- Cd3Zn5Se4Te4 [R3m]: PET-OMAD-S (machine-learned potential) bulk elastic modulus 49 GPa
- Mo₃S₃Se₂Te [Cm]: r²SCAN+D3(BJ) formation energy per atom -0.81 eV atom⁻¹
- ordered Hf₀.₅Zr₀.₅Pd₃ [P4/mmm]: HSE03 computed band-gap energy 0.00 eV
- MnFe₂In₃ [P4/mmm]: PET-OMat-S (machine-learned potential) (remark: not the ground state) mean atomic volume 16.9 Å3/atom
- AgAlGeO₄ [I-4], I-4 order with 100% unlike pairs: MACE-MPA-0 (machine-learned potential) mean atomic volume 15.1 Å3/atom
- Cd2HgBeTe4 [Cm]: PET-OMat-S (machine-learned potential) formation energy per atom -0.32 eV atom⁻¹
- Ru₃NiAl₄ [Cmmm], +0.8% uniaxial strain along [001]: MACE-MPA-0 (machine-learned potential) mean atomic volume 13.4 Å3/atom
- CrAsS₂ [C2/m], on the lattice of CrSbS2: HSE06 computed band-gap energy 0.00 eV
- PbZrO3 [P4mm]: rSCAN conduction-band effective mass 0.33 m₀
- lutetium niobate (LuNbO₄) [I4₁/amd]: N12 strong optical absorption onset E_onset at 10 μm⁻¹ 5.001 eV, reflectance at 589 nm 13.57 %, real refractive index (589 nm) 2.166, extinction coefficient k at 589 nm 0.000, real refractive index (193 nm) 2.540, extinction coefficient k at 193 nm 1.178
- YPt₂Ni [P4/mmm]: LDA computed band-gap energy 0.00 eV
- aluminum (Al) [Ia-3]: r2SCAN mean atomic volume 23.6 Å3/atom [expt.: Al (Fm-3m): volume = 16.41 Å³/atom (diffraction)]
- TaAu₅ [Cmmm]: PBEsol lowest optical-branch frequency at the BZ center (negative for an imaginary mode) 56.54 cm-1
- YGaN2 [P3m1]: PET-OMAD-S (machine-learned potential) mean atomic volume 14.6 Å3/atom
- KV₂S₂O [P4/mmm], +1.6% biaxial strain in the (001) plane, other dimensions held: PBEsol computed band-gap energy 0.00 eV
- In₆AlAs₆P [R3m], -2% biaxial strain in the (0001) plane: HSE06 computed minimum direct energy gap 0.793 eV, energy relative to the unstrained structure 9.661 meV atom⁻¹, mean in-plane normal stress in the tension-positive convention -2.869 GPa